Simulation summary

| Compound | Space group | System | Functional | Cell volume per atom [A^3/atom] | expt. |
|---|---|---|---|---|---|
| LaHg2Tl | Fm-3m | - | DFT-LDA | 25.0 | - |
| Y2Cu2Te | P-6m2 | - | DFT (PBEsol) | 22.4 | - |
| iron disilicide | Fm-3m | +1.5% equibiaxial strain in (111) | r2SCAN meta-GGA | 12.9 | unstrained FeSi2 (P4/mmm): volume = 12.47 Å³/atom (diffraction) |
| AgSi2Bi2As | Cc | - | r2SCAN meta-GGA | 28.0 | - |